Simulation summary

Compound & Space group & Case & measured & Theory & Result \\
\hline
Ca2N & R-3m & +1.5% biaxial strain in the (0001) plane & - & DFT (PBEsol) & (ρλ)_ab 22.17 10⁻¹⁶ Ω m²; (ρλ)_c 253.3 10⁻¹⁶ Ω m²; strain-induced change in total energy 4.251 meV per atom; direction-averaged in-plane stress σ$_{ip}$ (positive for tension) 1.904 GPa \\
fcc Pd & - & +1.5% biaxial strain in the (001) plane & - & WC & (ρλ)_ab 4.086 10⁻¹⁶ Ω m²; (ρλ)_c 4.213 10⁻¹⁶ Ω m²; strain-induced change in total energy 2.936 meV per atom; direction-averaged in-plane stress σ$_{ip}$ (positive for tension) 1.939 GPa \\
cubic Cu & Fm-3m, No. 225 & -0.8% biaxial strain in the (001) plane & - & DFT (PBEsol) & (ρλ)_ab 6.498 10⁻¹⁶ Ω m²; (ρλ)_c 6.443 10⁻¹⁶ Ω m²; strain-induced change in total energy 0.572 meV per atom; direction-averaged in-plane stress σ$_{ip}$ (positive for tension) -1.163 GPa \\
hexagonal close-packed Lu & - & - & Poisson's ratio 0.261 (hcp, 300 K), longitudinal speed of sound 2.765 km/s (293 K), transverse speed of sound 1.574 km/s (293 K), Debye temperature 184 K (from ultrasonic elastic constants) & r2SCAN meta-GGA & (ρλ)_ab 15.40 10⁻¹⁶ Ω m²; (ρλ)_c 6.069 10⁻¹⁶ Ω m²; Poisson's ratio from the Hill-averaged bulk and shear moduli 0.235; longitudinal wave velocity of the polycrystalline aggregate 2.942 km s⁻¹; aggregate shear-wave velocity V$_S$ 1.731 km s⁻¹; Debye temperature from elastic constants 186.0 K \\
HfF2 & I4/mmm & - & - & DFT-LDA & (ρλ)_ab 22.94 10⁻¹⁶ Ω m²; (ρλ)_c 5.218 10⁻¹⁶ Ω m² \\
face-centered cubic Ir & - & +1.5% biaxial strain in the (001) plane & - & DFT (PBEsol) & (ρλ)_ab 3.635 10⁻¹⁶ Ω m²; (ρλ)_c 3.865 10⁻¹⁶ Ω m²; strain-induced change in total energy 12.73 meV per atom; direction-averaged in-plane stress σ$_{ip}$ (positive for tension) 9.510 GPa \\
rock-salt NbC & Fm-3m, No. 225 & +1.6% biaxial strain in the (111) plane & - & DFT-LDA & (ρλ)_ab 7.283 10⁻¹⁶ Ω m²; (ρλ)_c 6.973 10⁻¹⁶ Ω m² \\
TaZrC2 & P-6m2 & - & - & DFT (PBEsol) & (ρλ)_ab 9.736 10⁻¹⁶ Ω m²; (ρλ)_c 8.769 10⁻¹⁶ Ω m² \\
tetragonal YC$_2$ & - & - & - & DFT (PBEsol) & (ρλ)_ab 11.84 10⁻¹⁶ Ω m²; (ρλ)_c 8.155 10⁻¹⁶ Ω m² \\
tetragonal TaHfN & P4/nmm, No. 129 & - & - & DFT (PBEsol) & (ρλ)_ab 8.899 10⁻¹⁶ Ω m²; (ρλ)_c 31.45 10⁻¹⁶ Ω m²; Poisson's ratio from the Hill-averaged bulk and shear moduli 0.331; longitudinal wave velocity of the polycrystalline aggregate 4.796 km s⁻¹; aggregate shear-wave velocity V$_S$ 2.409 km s⁻¹; Debye temperature from elastic constants 332.5 K \\
cubic Ta & Im-3m, No. 229 & +1% biaxial strain in the (001) plane & - & r2SCAN meta-GGA & (ρλ)_ab 4.459 10⁻¹⁶ Ω m²; (ρλ)_c 4.196 10⁻¹⁶ Ω m²; strain-induced change in total energy 2.137 meV per atom; direction-averaged in-plane stress σ$_{ip}$ (positive for tension) 2.011 GPa \\
anti-NiAs-type NbN & - & +1% biaxial strain in the (0001) plane & - & r2SCAN meta-GGA & (ρλ)_ab 27.32 10⁻¹⁶ Ω m²; (ρλ)_c 18.89 10⁻¹⁶ Ω m²; strain-induced change in total energy 5.009 meV per atom; direction-averaged in-plane stress σ$_{ip}$ (positive for tension) 7.398 GPa \\
tetragonal TaRuRhAl & P4mm, No. 99 & - & - & r2SCAN meta-GGA & (ρλ)_ab 11.60 10⁻¹⁶ Ω m²; (ρλ)_c 9.032 10⁻¹⁶ Ω m² \\
hexagonal MoP & P-6m2, No. 187 & - & - & AM05 & (ρλ)_ab 12.25 10⁻¹⁶ Ω m²; (ρλ)_c 8.821 10⁻¹⁶ Ω m² \\
hexagonal Ta$_2$WN$_3$ & P-6, No. 174 & - & - & r2SCAN meta-GGA & (ρλ)_ab 12.41 10⁻¹⁶ Ω m²; (ρλ)_c 17.48 10⁻¹⁶ Ω m²; Poisson's ratio from the Hill-averaged bulk and shear moduli 0.306; longitudinal wave velocity of the polycrystalline aggregate 6.010 km s⁻¹; aggregate shear-wave velocity V$_S$ 3.175 km s⁻¹; Debye temperature from elastic constants 472.5 K \\
W & Im-3m & -2% biaxial strain in the (001) plane & - & r2SCAN meta-GGA & (ρλ)_ab 8.214 10⁻¹⁶ Ω m²; (ρλ)_c 8.609 10⁻¹⁶ Ω m²; strain-induced change in total energy 23.46 meV per atom; direction-averaged in-plane stress σ$_{ip}$ (positive for tension) -12.68 GPa \\